{"compound": "MgGa2Se4", "space_group": "I-4", "method": "r2SCAN+rVV10", "remark": "without LO-TO splitting", "highest-frequency Γ mode without LO–TO splitting [cm⁻¹]": 291}
{"compound": "KLiS", "space_group": "P4/nmm", "method": "r²SCAN", "remark": "without LO-TO splitting", "highest-frequency Γ mode without LO–TO splitting [cm⁻¹]": 408}
{"compound": "Cd4Al6O12S", "space_group": "I-43m", "method": "r²SCAN", "remark": "without LO-TO splitting", "highest-frequency Γ mode without LO–TO splitting [cm⁻¹]": 864}
{"compound": "stibnite Sb2S3", "space_group": "Pnma", "method": "r2SCAN+rVV10", "remark": "without LO-TO splitting", "highest-frequency Γ mode without LO–TO splitting [cm⁻¹]": 343}
{"compound": "KGa(SeO3)2", "space_group": "Pnma", "method": "r²SCAN", "remark": "without LO-TO splitting", "highest-frequency Γ mode without LO–TO splitting [cm⁻¹]": 848}
{"compound": "orthorhombic perovskite PrInO3", "method": "r²SCAN", "remark": "without LO-TO splitting", "highest-frequency Γ mode without LO–TO splitting [cm⁻¹]": 614}
{"compound": "InMo4S8", "space_group": "F-43m", "method": "r²SCAN", "remark": "has imaginary modes; without LO-TO splitting", "highest-frequency Γ mode without LO–TO splitting [cm⁻¹]": 462}
{"compound": "MnGe4Se5", "space_group": "I4", "method": "r²SCAN", "remark": "has imaginary modes; without LO-TO splitting", "highest-frequency Γ mode without LO–TO splitting [cm⁻¹]": 170}
{"compound": "Ca3Pd2", "space_group": "R-3", "method": "r²SCAN", "remark": "without LO-TO splitting", "highest-frequency Γ mode without LO–TO splitting [cm⁻¹]": 211}
{"compound": "Sb2Se3", "space_group": "Fdd2", "method": "r2SCAN+rVV10", "remark": "has imaginary modes; without LO-TO splitting", "highest-frequency Γ mode without LO–TO splitting [cm⁻¹]": 208, "experimental value": "Sb2Se3 (orthorhombic Pbnm, Pnma): highest zone-centre phonon 213.3 cm⁻¹ (single crystal, Raman spectroscopy)"}
{"compound": "BiMgMnO6", "space_group": "P-1", "method": "r²SCAN", "remark": "without LO-TO splitting", "highest-frequency Γ mode without LO–TO splitting [cm⁻¹]": 663}
{"compound": "Ca6Bi2AsP", "space_group": "P2_1/c", "method": "r2SCAN+rVV10", "remark": "without LO-TO splitting", "highest-frequency Γ mode without LO–TO splitting [cm⁻¹]": 306}
{"compound": "LaAu2(SO4)4", "space_group": "C2/m", "method": "r²SCAN", "remark": "without LO-TO splitting", "highest-frequency Γ mode without LO–TO splitting [cm⁻¹]": 1224}
{"compound": "orthorhombic CrVO4", "method": "r2SCAN+U", "remark": "without LO-TO splitting", "highest-frequency Γ mode without LO–TO splitting [cm⁻¹]": 944, "experimental value": "highest zone-centre phonon 930 cm⁻¹ (powder, Raman spectroscopy)"}
{"compound": "triclinic SmBO3", "method": "r²SCAN", "remark": "without LO-TO splitting", "highest-frequency Γ mode without LO–TO splitting [cm⁻¹]": 1347}
{"compound": "B2AsP", "space_group": "I-42d", "method": "r²SCAN", "remark": "without LO-TO splitting", "highest-frequency Γ mode without LO–TO splitting [cm⁻¹]": 791}
{"compound": "KYSnBr6", "space_group": "P-31c", "method": "r2SCAN+rVV10", "remark": "has imaginary modes; without LO-TO splitting", "highest-frequency Γ mode without LO–TO splitting [cm⁻¹]": 215}
{"compound": "YWN3", "space_group": "Pm", "method": "r²SCAN", "remark": "without LO-TO splitting", "highest-frequency Γ mode without LO–TO splitting [cm⁻¹]": 933}
{"compound": "SrMnPF", "space_group": "P4/nmm", "method": "r²SCAN", "remark": "without LO-TO splitting", "highest-frequency Γ mode without LO–TO splitting [cm⁻¹]": 340}
{"compound": "Cd3TeSe2", "space_group": "Fdd2", "method": "r2SCAN+rVV10", "remark": "without LO-TO splitting", "highest-frequency Γ mode without LO–TO splitting [cm⁻¹]": 196}
{"compound": "Se2S", "space_group": "P1", "method": "r2SCAN+rVV10", "remark": "without LO-TO splitting", "highest-frequency Γ mode without LO–TO splitting [cm⁻¹]": 377}
{"compound": "CoPtIrO6", "space_group": "P-31c", "method": "r2SCAN+U", "remark": "without LO-TO splitting", "highest-frequency Γ mode without LO–TO splitting [cm⁻¹]": 650}
{"compound": "PdAuF4", "space_group": "C2/c", "method": "r²SCAN", "remark": "has imaginary modes; without LO-TO splitting", "highest-frequency Γ mode without LO–TO splitting [cm⁻¹]": 522}
{"compound": "HfMo2", "space_group": "Fd-3m", "method": "r²SCAN", "remark": "without LO-TO splitting", "highest-frequency Γ mode without LO–TO splitting [cm⁻¹]": 331}